- (010) In2HgCu2S5 surface (space group Cm), film thickness 3.9 Å: PBEsol electron affinity (EA) 4.1 eV
- ordered W0.25Mo0.75Se1.5Te0.5 (space group Pm), neutral W_Te center (next to 2 Mo and 1 W), 24-atom host supercell, chemical potentials taken from the elemental phases: r2SCAN+rVV10 formation energy E_f 5.2 eV
- (100) HgAg2GeSe4 surface (space group I-42m), film thickness 11.8 Å: PBEsol surface energy 0.4 J/m2
- Bi2PbTe2Se2 (space group P2/m): r2SCAN+rVV10 harmonic mean of the directional hole effective masses 0.212 m_e, mixing energy relative to PbBi2Te4 and PbBi2Se4 in the R-3m structure 23.94 meV/atom
- LaLuSc2O6 (space group Imm2), Hf substituting for Sc, 1 in 6: HSE06 calculated maximum gap around the Fermi energy 5.350 eV, calculated HOMO-LUMO gap 0.000 eV
- Pd5YCaGe2 (space group P4/mmm), Al_Ge center, substituted fraction x = 1/8: PBEsol substitutional energy 0.0 eV
- Ba4GeP (space group P4/mmm), As_P center, substituted fraction x = 1/4: MS0 substitutional energy -0.2 eV
- Pd7MgSb2As2 (space group C2/m): PET-MAD-S 1.6 (machine-learned potential) (remark: without LO-TO splitting) maximum zone-center phonon frequency (no LO-TO splitting) 273 cm-1
- (100) AlAg7 surface (space group I4/mmm), film thickness 8.1 Å: EV93 work function Φ 3.7 eV
- CaHOF (space group Pmn21): r2SCAN+rVV10 volume per atom 12 Å³ per atom
- (100) Zn2LaMg2 surface (space group I4/mmm), film thickness 8.6 Å: PBEsol DOS near EF (about ±0.2 eV) 0.830 states/eV per atom
- ZrPdIn5 (space group P4/mmm), neutral Zr-on-Pd antisite, 28-atom cell: LDA DOS near EF (about ±0.4 eV) 0.507 states/eV per atom
- ordered PbS0.5Se0.25Te0.25 (space group C2), neutral Pb_Te center, 32-atom host supercell, chemical potentials taken from the elemental phases: TM (remark: doubtful: it includes the strain energy of another functional's geometry) formation energy E_f 2.5 eV
- Al2O3 (space group Cmc21), (100) surface, 9.7 Å film: PBEsol ionization energy 8.6 eV
- AlMoSr2O6 (space group Fm-3m), Ta_Mo center, substituted fraction x = 1/4: r2SCAN DOS near EF (about ±0.4 eV) 0.201 states/eV per atom, spin polarization near the Fermi level 95.70 %, M_tot per cell 3 Bohr magnetons, maximum local spin moment 0.633 Bohr magnetons
- (11-20) TlLuS2 surface (space group R-3m), film thickness 3.9 Å: r2SCAN ionization energy 5.9 eV
- Sn2Ge9Si (space group P3m1), Al_Sn center (site 1 of 2), substituted fraction x = 1/8: r2SCAN (remark: doubtful: the moment doesn't fit the electron count, so bands are partly filled on this k-mesh) M_tot per cell 0.555 Bohr magnetons, maximum local spin moment 0.028 Bohr magnetons
- CaIrFeGe2 (space group I-4m2), (100) surface, 8.1 Å film: SOGGA work function Φ 4.0 eV
- (0001) Mn2MgF6 surface (space group R-3), film thickness 20.3 Å: MACE-MPA-0 (machine-learned potential) (remark: doubtful: the cell's symmetry or starting geometry may have kept it from a lower structure) surface energy 0.6 J/m2
- Hf3Ge2 (space group P4/mbm), Mn substituting for Hf (6-fold site), 1 in 18: PBEsol substitutional energy 2.1 eV
- ZrSe3 (space group P21/m), Pt_Zr center, doped with 12.5% platinum: HSE06 calculated maximum gap around the Fermi energy 0.908 eV, calculated HOMO-LUMO gap 0.908 eV; vs measured: undoped ZrSe3 (ZrSe3 type, P21/m): optical gap 1.25 eV
- LuNaS2 (space group R-3m): PET-OMAD-S (machine-learned potential) volume per atom 21 Å³ per atom; vs measured: volume 21.49 Å³/atom (293 K, diffraction)
- (100) SnNi2U2 surface (space group P4/mbm), film thickness 6.7 Å: LDA work function Φ 3.7 eV
- Pt2Ta5Ti (space group P-4m2), neutral V_Ta center (next to 2 Ti), 32-atom host supercell, chemical potentials taken from the elemental phases: HSE06 (remark: doubtful: it includes the strain energy of another functional's geometry) formation energy E_f 3.0 eV
- Ta3WMo8 (space group P1): r2SCAN DOS near EF (about ±0.4 eV) 0.461 states/eV per atom
- In2NaI3 (space group Immm): HSE06 calculated E_gap 2.2 eV
- AlCsSe2 (space group C2/c): r2SCAN formation energy from the elements -1.4 eV/atom
- (100) FeUAs2 surface (space group P4/nmm), film thickness 3.9 Å: LDA (remark: doubtful) surface energy 1.4 J/m2
- WScN3 (space group P21/m): HSE06 volume per atom 14 Å³ per atom
- Ni3Sn2Bi (space group Cmcm): SevenNet-l3i5 (machine-learned potential) volume per atom 18 Å³ per atom
- L12 Ni3Mn (space group Pm-3m), Sn_Ni center, substituted fraction x = 1/24: GAM DOS near EF (about ±0.4 eV) 0.895 states/eV per atom, spin polarization near the Fermi level -40.74 %, maximum local spin moment 3.613 Bohr magnetons
- (100) KGeNO surface (space group Pca21), film thickness 5.7 Å: HISS+SOC calculated min. direct gap 4.053 eV